Calculated properties

Formula & Symmetry & Case & Theory & Result & lab value \\
\hline
CCl2F2 & Fdd2, No. 43 & P = 3 GPa & rev-vdW-DF2 & calculated smallest direct gap 5.299 eV & - \\
ZnIn3AsSe4 & P1 & - & PBE0 & calculated smallest direct gap 2.332 eV & - \\
ramsdellite TiO2 & Pnma, No. 62 & biaxial ε∥ = -1%, (100) plane & DFT-PBEsol & calculated smallest direct gap 2.712 eV & unstrained TiO2 (anatase, I41/amd): smallest direct gap = 3.98 eV (experiment quoted from earlier work) \\
Ba2Ag2ZrSe4S & Cm, No. 8 & - & evGW@r2SCAN & calculated smallest direct gap 1.585 eV & - \\
C8H9NSe & P-1, No. 2 & biaxially strained by +1.5% in the (001) plane, cell otherwise fixed & HSE06+D3(BJ) & calculated smallest direct gap 2.988 eV & - \\
Zn3Cd3S5Se & P1, No. 1 & - & hybrid DFT (HSE06) & calculated smallest direct gap 2.526 eV & - \\
AlInSe3 (aluminum indium selenide) & R3m, No. 160 & - & HSEsol & calculated smallest direct gap 2.025 eV & - \\
CsPo & Pbam, No. 55 & biaxial ε∥ = +3%, (001) plane & hybrid DFT (HSE06) & calculated smallest direct gap 1.292 eV; energy relative to the unstrained cell 4.151 meV/atom; mean in-plane stress, positive in tension 0.479 GPa & - \\
Sr2TeBr2 & R-3m, No. 166 & - & HSE06+D3 & calculated smallest direct gap 4.017 eV; shear modulus (Hill average) 8.57 GPa; Young's modulus (Hill average) 21.71 GPa; elastic constant C11 42.54 GPa; elastic constant C12 11.72 GPa; elastic constant C13 7.95 GPa & - \\
Al2SeS & R3m & - & r2SCAN+D3(BJ) & calculated smallest direct gap 2.845 eV & - \\
chalcopyrite AgAlS2 & I-42d & +1% biaxial strain in the (100) plane & AM05 & calculated smallest direct gap 1.891 eV & unstrained AgAlS2 (I-42d): band gap = 3.13 eV (single crystal, room-temperature gap) \\
fluorite-type SnO2 & Fm-3m & - & HSE12s & calculated smallest direct gap 3.666 eV & SnO2 (rutile, P42/mnm): band gap = 3.5 eV \\
Sr2Ca2Bi2Se & I4/mmm & - & ωB97X & calculated smallest direct gap 4.284 eV; median energy of the optical transitions 6.869 eV & - \\
In2B2PAs3 & Cm, No. 8 & biaxially strained by +1.5% in the (010) plane, cell otherwise fixed & HSE03 & calculated smallest direct gap 0.265 eV & - \\
CTe2 & P4_2/mnm, No. 136 & P = 1.5 GPa & B3PW91 & calculated smallest direct gap 2.398 eV & - \\
InBiTa2O8 (indium bismuth tantalum oxide) & I-4, No. 82 & - & GAM & calculated smallest direct gap 2.717 eV & - \\
Sr3HfSnO7 (strontium hafnium tin oxide) & I4mm, No. 107 & - & GW (G₀W₀@r2SCAN) & calculated smallest direct gap 5.350 eV & - \\
SbNS2Cl6 & Immm & - & HSE06+D3 & calculated smallest direct gap 3.042 eV & - \\
InSbS3 & P3m1, No. 156 & - & DFT (LDA) & calculated smallest direct gap 0.871 eV & - \\
Ge2SeTe & - & sheet, -1.5% biaxial strain in its plane & GW (G₀W₀@r2SCAN) & calculated smallest direct gap 0.840 eV & - \\
Si3Ge5 & R3m, No. 160 & biaxial ε∥ = +3%, (0001) plane & r2SCAN+rVV10 & calculated smallest direct gap 0.211 eV & - \\
vacancy-ordered double perovskite Cs2PtCl6 & Fm-3m, No. 225 & under uniaxial strain of +1.6% in the [110] direction & DSH & calculated smallest direct gap 5.153 eV & unstrained Cs2PtCl6 (Fm-3m): optical gap = 2.16 eV (powder) \\
C11H17NO3 & P1, No. 1 & P = 4 GPa & DFT (LDA) & calculated smallest direct gap 4.069 eV & - \\
CBrN & P4/nmm, No. 129 & - & HSE06+D3 & calculated smallest direct gap 6.762 eV & - \\